Calculated properties

Ge3C (P-4m2) | LDA | lowest q = 0 optical phonon frequency ν_opt (minus sign if imaginary) 67.29 cm-1
YGaAlN3 (Cm), +1.5% shear strain between [001] and [100] | PET-OMat-S (machine-learned potential) | E_strained − E_unstrained 0.781 meV atom⁻¹ | τ 1.291 GPa
SbNbO4 (P21/c) | WC (remark: doubtful: it includes the strain energy of another functional's geometry) | ΔHf -2.17 eV atom⁻¹
CdCo6Ge6 (P6/mmm) | MACE-MPA-0 (machine-learned potential) | ΔHf -0.10 eV atom⁻¹
CoFeB (Ima2), +0.8% biaxial strain in the (001) plane | MACE-MPA-0 (machine-learned potential) | V/N 8.9 Å^3/atom
Cr3B4 (Immm) | PET-MAD-S 1.6 (machine-learned potential) | V/N 7.8 Å^3/atom; vs lab value: volume 8.20 Å³/atom (diffraction)
InGa3Al2P6 (Pm), uniaxially strained by +1.5% along [010], zero transverse strain | SevenNet-l3i5 (machine-learned potential) | E_strained − E_unstrained 1.984 meV atom⁻¹ | uniaxial stress (tension positive) 1.904 GPa
ordered Ba0.5Sr0.5NbO3 (P4/mmm) | GGA-PBE | average DOS within approximately ±0.2 eV of the Fermi level 0.245 states/eV per atom
Hf2Ti3B2C3 (Cm), +1% isotropic strain within the (010) plane | GGA-PBE | V/N 12.0 Å^3/atom
Ga6N5P (P3m1) | r²SCAN | V/N 12.7 Å^3/atom
ordered In0.5Ga0.5Se, two-dimensional structure, +4% in-plane biaxial strain | HSE06 | calculated min. direct gap 1.864 eV
MgCr2Nb2O9 (Cmc21) | PBE+U | net spin moment 0.43 μB/atom